tetragonal NpOCl4 in I4/m was studied in r2SCAN+rVV10, where its volume equals 26 Å³/atom.
rhombohedral Ca3Ni6RuB2 (calcium nickel ruthenium boride) in R-3m was studied in DFT (r2SCAN), where its volume equals 13 Å³/atom.
Within DFT (r2SCAN), Hg2WO4 in C2/c is found to have a volume of 16 Å³/atom.
monoclinic RbGaBP2O8(OH) in P2_1/c was studied in DFT (r2SCAN), where its volume equals 12 Å³/atom. Experimentally, it has a volume of 12.10 Å³/atom (295 K, diffraction).
triclinic Ca3Fe4V6O24 (calcium iron vanadium oxide) in P-1 was studied in r2SCAN+U, where its volume equals 13 Å³/atom.
Within DFT (r2SCAN), SrY12Ni6 in Im-3 is found to have a volume of 26 Å³/atom.
Within DFT (r2SCAN), orthorhombic BiCuSF2 in Cmcm is found to have a volume of 18 Å³/atom.
triclinic Na5Ca2Fe3(PO4)6 in P1 was studied in r2SCAN+U, where its volume equals 11 Å³/atom.
Cd2OS in P3m1 was studied in DFT (r2SCAN), where its volume equals 20 Å³/atom.
orthorhombic Hf-Cu-Al compound HfCu6Al in Pmm2 was studied in DFT (r2SCAN), where its volume equals 13 Å³/atom.
tetragonal Y-Rh compound Y5Rh3 in P4/ncc was studied in DFT (r2SCAN), where its volume equals 24 Å³/atom.
tetragonal Mg-Zr-Sn compound MgZr2Sn in P4/mmm was studied in DFT (r2SCAN), where its volume equals 22 Å³/atom.
tetragonal Pd9Pt2Sb (palladium platinum antimonide) in P4/mmm was studied in DFT (r2SCAN), where its volume equals 15 Å³/atom.
orthorhombic Hf2CuC (hafnium copper carbide) in Cmcm was studied in DFT (r2SCAN), where its volume equals 15 Å³/atom.
BiICl4 in C2/c was studied in r2SCAN+rVV10, where its volume equals 33 Å³/atom.
Sc2FeIrGa4 in Amm2 was studied in DFT (r2SCAN), where its volume equals 16 Å³/atom.